1. monoclinic Fe1 Ge2 Pt1 (P2₁), under biaxial strain of +1.2% in the (001) plane: PET-OMat-S (machine-learned potential) cell volume per atom 15 Å³ per atom
2. trigonal ordered Ga₀.₅Al₀.₅P (P3m1): PET-OMAD-S+D3(BJ) (machine-learned potential) cell volume per atom 20 Å³ per atom
3. GaSnN2 (R-3m), at 7.5 GPa: AM05 cell volume per atom 11 Å³ per atom
4. rhombohedral Bi1 Sb3 Se2 Te4 (R3m): PBE+D3(BJ) cell volume per atom 30 Å³ per atom
5. orthorhombic Cu3 S2 Se2 Ta1 (Cmm2): PET-MAD-S 1.6 (machine-learned potential) cell volume per atom 22 Å³ per atom
6. In2O3 (Pbcn): DFT-PBE cell volume per atom 13 Å³ per atom; vs experiment: In2O3 (R-3c): volume 12.61 Å³/atom (diffraction)
7. tetragonal C1 Cr2 N1 Nb2 (P4mm), under biaxial strain of -0.75% in the (001) plane: DFT-r2SCAN cell volume per atom 11 Å³ per atom
8. trigonal Ga1 S1 Se1 Tl1 (P3m1), under biaxial strain of +0.75% in the (0001) plane: PBE+D3(BJ) cell volume per atom 26 Å³ per atom
9. monoclinic ordered In₀.₂₅Al₀.₇₅As (Cm), +2% uniaxial deformation along [001]: DFT-PBEsol cell volume per atom 24 Å³ per atom
10. NiFe (C2/m): DFT-PBE cell volume per atom 11 Å³ per atom; vs experiment: NiFe (P4/mmm): volume 11.49 Å³/atom (diffraction)
11. NiAs-type BiPt: DFT-PBE cell volume per atom 24 Å³ per atom; vs experiment: volume 22.13 Å³/atom (diffraction)
12. trigonal Au1 In1 Te2 (P3m1): AM05 cell volume per atom 33 Å³ per atom
13. monoclinic Co1 Ni1 Si4 Zr2 (Pm), under biaxial strain of +1.5% in the (001) plane: CHGNet 0.3.0 (machine-learned potential) cell volume per atom 15 Å³ per atom
14. tetragonal Ca2 Ge1 O6 Ti1 (P4/mmm): DFT-PBE cell volume per atom 11 Å³ per atom
15. orthorhombic Ba1 O6 Pb1 Zr2 (Amm2), at 12 gigapascals: PET-OMAD-S (machine-learned potential) cell volume per atom 14 Å³ per atom
16. orthorhombic Hf1 O4 Sn1 (Cmmm): MACE-MPA-0 (machine-learned potential) cell volume per atom 13 Å³ per atom
17. orthorhombic Ir1 Si2 Ti1 (Pmc2₁): MACE-MPA-0 (machine-learned potential) cell volume per atom 14 Å³ per atom
18. rhombohedral ordered Mg₀.₆Zn₀.₄O (R3̄m), at 8 gigapascals: r2SCAN+rVV10 cell volume per atom 9 Å³ per atom
19. orthorhombic Co5 Fe6 Pd1 (Pmmm): SevenNet-l3i5 (machine-learned potential) cell volume per atom 12 Å³ per atom
20. trigonal C1 Ge5 Sn2 (P3m1): MACE-MPA-0 (machine-learned potential) cell volume per atom 23 Å³ per atom
21. Ti6CN5 (C2/m), +0.75% biaxial strain in the (100) plane: DFT-PBE cell volume per atom 10 Å³ per atom
22. vacancy-ordered double perovskite cesium titanium(IV) chloride: PET-MAD-S 1.6 (machine-learned potential) cell volume per atom 30 Å³ per atom; vs experiment: volume 29.64 Å³/atom (diffraction)
23. rhombohedral dibismuth tritelluride (Bi₂Te₃) (R3̄m), under biaxial strain of -1% in the (0001) plane: PBE+D3(BJ) cell volume per atom 33 Å³ per atom; vs experiment: unstrained Bi2Te3 (R-3m): volume 33.87 Å³/atom (diffraction)
24. tetragonal ordered CoGa₀.₅Al₀.₅ (P4/mmm): RPBE cell volume per atom 12 Å³ per atom
25. tetragonal As1 Pd3 (I4̄), under biaxial strain of -2% in the (001) plane: DFT-r2SCAN cell volume per atom 15 Å³ per atom
26. trigonal C4 Ge1 Si3 Ta2 (P3m1): rev-vdW-DF2 cell volume per atom 13 Å³ per atom
27. TiNbRu2 (P4/mmm): DFT-PBEsol cell volume per atom 15 Å³ per atom
28. hexagonal Ag2 Ba2 Bi1 P1 (P6̄m2): SevenNet-0 (machine-learned potential) cell volume per atom 31 Å³ per atom
29. tetragonal Ge1 Hf2 (I4/mcm), under biaxial strain of +3% in the (100) plane: PET-MAD-S 1.6 (machine-learned potential) cell volume per atom 20 Å³ per atom
30. cubic P2 Sn1 (Pa3̄): revTPSS cell volume per atom 21 Å³ per atom
31. hexagonal tungsten mononitride (WN) (P6₃mc), under biaxial strain of +1.2% in the (101̄0) plane: DFT-PBEsol cell volume per atom 12 Å³ per atom; vs experiment: unstrained WN (P-6m2): volume 10.23 Å³/atom (diffraction)
32. hexagonal Pb3 Pd8 Si1 (P6̄m2): DFT-r2SCAN cell volume per atom 17 Å³ per atom